## In2Ge2Ga2Te3Se3 [Amm2]
PBEsol results
volume: 24.6 Å³/atom

## CdPb2S3 [Immm]
mBJ results
remark: doubtful
electron effective mass: 0.31 m_e

## ZnSrC2O6 [R-3]
PBEsol results
static dielectric constant: 11.9

## CdCa4As [P4/mmm]
HSE06 results
remark: doubtful: it includes the strain energy of another functional's geometry
formation energy: -0.56 eV/atom

## Sn3AgBa [I4mm]
WC results
density of states within about 0.2 eV of the Fermi level: 0.268 states/eV per atom

## LaCaNaBr6 [P3]
HISS results
computed smallest direct gap: 5.592 eV
shear modulus (Hill average): 14.74 GPa
Young's modulus (Hill average): 38.75 GPa
elastic constant C11: 50.42 GPa
elastic constant C12: 22.33 GPa
elastic constant C13: 30.02 GPa

## AgGeSb [F-43m]
PBEsol results
remark: without LO-TO splitting
highest zone-center phonon: 132 cm-1

## VB2F8 [C2/m]
rev-vdW-DF2 results
magnetic moment: 0.27 μB/atom

## Zn3HgOTe3 [R3m]
PBEsol results
lowest optical phonon at the zone centre (negative if imaginary): -164.7 cm⁻¹

## ZnRb2H4 [I4/mmm]
LDA results
remark: without LO-TO splitting
highest zone-center phonon: 1135 cm-1

## Gd3CuAg2O6 [C2/m]
PBEsol results
electron effective mass: 0.60 m_e

## GeSbSe3 [R-3], -0.5% uniaxial strain along [1-100]
LDA results
volume: 25.1 Å³/atom

## In3Al2P5 [I-4m2], +1% biaxial strain in the (001) plane
rev-vdW-DF2 results
computed band gap: 1.18 eV
measured: In3Al2P5 (alloy, P63mc): band gap 2.23 eV (nanostructure, 300 K, photoluminescence)

## AlCoMn2 [F-43m]
rev-vdW-DF2 results
magnetic moment: 1.65 μB/atom
measured: saturation moment per atom 0.5 μB (inverse Heusler)

## TaRu [Cmmm]
LDA results
computed band gap: 0.00 eV

## ZnMg2O3 [Immm]
LDA results
volume: 10.1 Å³/atom

## ZnCd2MgS4 [R3m]
r2SCAN+D4 results
remark: doubtful: it includes the strain energy of another functional's geometry
formation energy: -1.07 eV/atom

## In4ZnCdO8 [R3m]
MACE-MPA-0 (machine-learned potential) results
bulk modulus: 131 GPa

## Bi2Sc3 [R-3m]
PET-OMAD-S (machine-learned potential) results
formation energy: -0.53 eV/atom

## SiF3 [Fm-3m]
PET-MAD-S 1.6 (machine-learned potential) results
formation energy: -2.75 eV/atom

## AlTi3N [P4/mbm]
PBEsol results
volume: 13.6 Å³/atom

## MgSrBaP2 [Cmc21]
PBE0 results
elastic Debye temperature: 303.7 K

## KBrCl2 [R-3m]
PBEsol results
density: 2.837 g/cm³
mean distance to the nearest neighbour: 2.630 Å
lattice constant a: 5.794 Å
lattice constant c: 11.47 Å
mean distance from the K site to its 8 nearest neighbours: 3.370 Å

## scandium aluminate (ScAlO3) [P21/m], +1.5% biaxial strain in the (100) plane
SCAN0 results
computed band gap: 7.66 eV

## manganese monogermanide (MnGe) [P6/mmm]
PBEsol results
volume: 14.5 Å³/atom

## PbZr2HfO8 [I-42m], at 2.5 GPa
r2SCAN results
remark: without LO-TO splitting
highest zone-center phonon: 692 cm-1

## VCsCl6 [R-3]
LDA results
lowest optical phonon at the zone centre (negative if imaginary): 63.79 cm⁻¹

## Ru3LiSi2 [P4/mmm]
HSE06 results
computed band gap: 0.00 eV

## SbAsN6 [R3], +1.5% uniaxial strain along [11-20]
PET-OMAD-S (machine-learned potential) results
volume: 11.8 Å³/atom

## Al5Ir [Pmmm], +2.4% biaxial strain in the (010) plane, other dimensions held
PBEsol results
density of states within about 0.2 eV of the Fermi level: 0.370 states/eV per atom
energy relative to the unstrained cell: 14.39 meV/atom
mean in-plane stress, positive in tension: 6.011 GPa

## Au3Ag2In [P-6m2]
PBEsol results
remark: without LO-TO splitting
highest zone-center phonon: 168 cm-1

## BaMgAg [P4/nmm]
r2SCAN+SOC results
density of states within about 0.4 eV of the Fermi level: 0.723 states/eV per atom